Computed values

| crystal | space group | case | theory | bulk modulus [GPa] | measured |
|---|---|---|---|---|---|
| orthorhombic NbRe2Rh5 | No. 59 | - | r2SCAN | 308 | - |
| α-O8P2Zn3 | No. 15 | - | r2SCAN | 38 | - |
| rhombohedral Bi2Hf3Ta3 | No. 155 | - | r2SCAN | 129 | - |
| Cu2GeSiO6 | Pmmn | - | r2SCAN+U | 50 | - |
| trigonal AuBiIn2 | No. 164 | - | r2SCAN+rVV10 | 63 | - |
| hexagonal N8Ta9 | No. 187 | - | r2SCAN | 327 | - |
| cubic TiVZn6 | No. 225 | - | r2SCAN | 106 | - |
| α-MoO3 | - | - | r2SCAN+rVV10 | 61 | - |
| hexagonal CsF13Zr3 | No. 186 | - | r2SCAN | 41 | - |
| MnFe2Pt | P4/mmm | - | r2SCAN | 159 | - |
| VAsO5 | P1 | - | r2SCAN | 17 | - |
| Fr4HgSb2 | R-3m | - | r2SCAN+rVV10 | 12 | - |
| orthorhombic FeGeMo | No. 62 | - | r2SCAN | 185 | - |
| ZrTiCrMn3 | P63mc | - | r2SCAN | 62 | - |
| orthorhombic AuBiLi2 | No. 62 | - | r2SCAN+D4 | 39 | - |
| orthorhombic CuN3Zr2 | No. 71 | - | r2SCAN | 185 | - |
| orthorhombic Co5Mo6Si7 | No. 63 | - | r2SCAN | 271 | - |
| tetragonal BaK2SnTe4 | No. 121 | - | r2SCAN+rVV10 | 20 | - |
| cubic Mg2PtRh | No. 225 | - | r2SCAN | 135 | - |
| monoclinic Mo5O14 | No. 10 | - | r2SCAN+U | 45 | - |
| tetragonal As3Au | No. 122 | - | r2SCAN+rVV10 | 73 | - |
| Co2SnGe | P-6m2 | - | r2SCAN | 150 | - |
| hexagonal BCMo | No. 186 | - | r2SCAN | 342 | - |
| β-O2Te | - | - | r2SCAN+D4 | 35 | bulk modulus 51.3 GPa (orthorhombic) |
| monoclinic B2N5Nb12 | No. 8 | no spin | r2SCAN | 263 | - |
| tetragonal Al4CoFe | No. 123 | - | r2SCAN | 147 | - |
| orthorhombic Ir7Re2Ru3 | No. 38 | - | r2SCAN | 380 | - |
| monoclinic FePS3 | No. 12 | - | r2SCAN+rVV10 | 37 | bulk modulus 61.1 GPa (low-pressure layered honeycomb phase, monoclinic, synchrotron powder XRD) |
| rhombohedral As5Cr3HfTi | No. 160 | - | r2SCAN | 110 | - |
| orthorhombic CoFeO5V | No. 62 | - | r2SCAN+U | 115 | - |
| PbFCl-type FISr | - | - | r2SCAN+rVV10 | 25 | - |
| trigonal As2CaHg2 | No. 164 | - | r2SCAN+rVV10 | 56 | - |